{"formula": "monoclinic PdNi intermetallic", "sg": "C2/m", "case": "(001) face, 4.3 Å thick film", "xc": "DFT-LDA", "density of states within about 0.2 eV of the Fermi energy [states/eV per atom]": 1.716, "degree of spin polarisation around EF [%]": -70.40, "highest spin magnetic moment among all atomic sites [μ_B]": 0.800}
{"formula": "MgAl", "sg": "R-3m", "case": "Sn substituting for Al, 1 in 16", "xc": "DFT (PBEsol)", "density of states within about 0.4 eV of the Fermi energy [states/eV per atom]": 0.439}
{"formula": "orthorhombic vanadium titanium silicide VTiSi2", "sg": "Pmmm", "case": "neutral v_Ti, 32-atom supercell, referenced to the pure elements", "xc": "DFT (PBE)", "ΔEf [eV]": 2.09}
{"formula": "Si2CGe", "sg": "Pmn21", "case": "(100) surface, 8.4 Å film", "xc": "r2SCAN meta-GGA", "remark": "doubtful: it includes the strain energy of another functional's geometry", "E_surf [J m⁻²]": 1.18}
{"formula": "zinc-blende InN(110) slab", "case": "5.4 Å thick film", "xc": "r2SCAN meta-GGA", "E_surf [J m⁻²]": 1.57}
{"formula": "cubic magnesium oxide MgO", "sg": "Fm-3m", "case": "P_O, 1-in-16 replacement", "xc": "DFT (PBEsol)", "net magnetic moment of the simulation cell (spin only) [μ_B]": 1, "highest spin magnetic moment among all atomic sites [μ_B]": 0.313}
{"formula": "Cd2MgZnS3Te", "sg": "Pm", "xc": "AM05", "computed bandgap [eV]": 1.19}
{"formula": "β-Ga2O3", "xc": "DFT (PBEsol)", "cell volume per atom [Å^3/atom]": 10.5, "measured": "volume 10.44 Å³/atom (273 K, diffraction)"}